compound & space group & case & method & volume [Å³ per atom] & experimental value \\
\hline
V3W4N7 (vanadium tungsten nitride) & P3m1 & -0.8% [0001] uniaxial strain & PET-OMat-S (machine-learned potential) & 9.6 & - \\
LaRh2As2 & P4/nmm & - & r²SCAN & 18.6 & - \\
B3 AlSb & - & - & SCAN & 29.4 & volume = 28.86 Å³/atom (diffraction) \\
Zr5CN4 & R-3m & at p = 2 GPa & PET-MAD-S 1.6 (machine-learned potential) & 12.2 & - \\